PBE gives W (Im-3m) a N(E) within ~0.2 eV of E_F of 0.445 states/eV per atom and an average v_F of 8.237 10⁵ m/s.
TPSS gives RuIr3O8 (C2/m) (remark: doubtful: it includes the strain energy of another functional's geometry) a ΔH_f of -0.84 eV per atom.
rev-vdW-DF2 predicts that a neutral Pb vacancy (site 2 of 4) in SnPb4S3Te2 (Cm) (30-atom cell) has a cell spin magnetic moment of 0.003 μ_B and a largest single-site spin moment (m_max) of 0.000 μ_B.
PW91 predicts that the (001) face of rutile magnesium difluoride (slab thickness = 6.0 Å) has a calculated E_gap of 6.28 eV. In the lab, bulk MgF2 (P42/mnm) shows a band gap of 12.4 eV (reflectance).